NaNbCl₆ (sodium hexachloroniobate(V)) (P2₁/c), freestanding sheet, 1 layer
functional: HSE06@PBE
IP: 8.61 eV

As₃GaIn₃P (R3m), neutral antisite In on the P sublattice, 32-atom cell
functional: PBE
mean outward relaxation of the nearest neighbours around the defect: 0.163 Å
max. displacement of host atoms: 0.180 Å

In₇Pt₃ (Im3̄m), neutral Pt self-interstitial, 40-atom cell
functional: MS2
DOS near EF (about ±0.4 eV): 0.275 states/eV per atom

Pt₃Ti, (111) slab, about 9 Å thick, with Ir for the outermost Pt
functional: LDA
DOS near EF (about ±0.2 eV): 0.840 states/eV per atom

Cr3Ga (Pm-3n)
functional: RPBE
remark: doubtful: it includes the strain energy of another functional's geometry
E_f: 0.03 eV atom⁻¹
experiment: formation enthalpy = -47.2 kJ/mol (powder, 298 K, direct synthesis calorimetry)

tetragonal silicon(IV) sulfide, (110) facet, 17.1 Å film
functional: LDA
E_surf: 0.82 J/m^2

γ-CuTi-type AgZr, (001) facet, 19.6 Å film
functional: r2SCAN
⟨dNN⟩: 2.897 Å
slab thickness between the outermost nuclei: 17.72 Å
shortest interatomic contact: 2.869 Å

HfP₂Sr (R3̄m), Ba-on-Sr substitution, 1 in 7
functional: PBEsol
remark: doubtful
energy of substitution: 0.44 eV

ordered Ga₀.₅Al₀.₅Sb (R3m), (112̄0) facet, 8.8 Å film
functional: PBE0@PBE
calculated minimum direct band gap: 2.171 eV

marcasite-type RuSb2 (Pnnm), Ag substituting for Ru, 1 in 8
functional: vdW-DF-cx
remark: doubtful: it includes the strain energy of another functional's geometry
energy of substitution: 1.34 eV

BRe₂ (I4/mcm), (101) facet, 7.0 Å film
functional: LDA
electron work function: 4.90 eV

ordered Cd₀.₅Zn₀.₅Te (P3m1), (112̄0) facet, 4.4 Å film
functional: PBEsol
electron affinity (EA): 3.12 eV

CsLuS₂ (P6₃/mmc), (112̄0) facet, 7.9 Å film
functional: PBEsol+D3
IP: 3.94 eV

breithauptite (nickel monoantimonide), (112̄0) facet, 7.8 Å film
functional: r2SCAN+rVV10
DOS near EF (about ±0.4 eV): 0.547 states/eV per atom

Zr3Tl (Pm-3n), Bi substituting for Tl, 1 in 8
functional: PBE
DOS near EF (about ±0.4 eV): 1.028 states/eV per atom

SrSi₂ (strontium disilicide) (Pnma), neutral Si-site vacancy (site 2 of 3), 24-atom cell, Si-rich
functional: PBE+D4
remark: doubtful: it includes the strain energy of another functional's geometry
ΔEf: 1.22 eV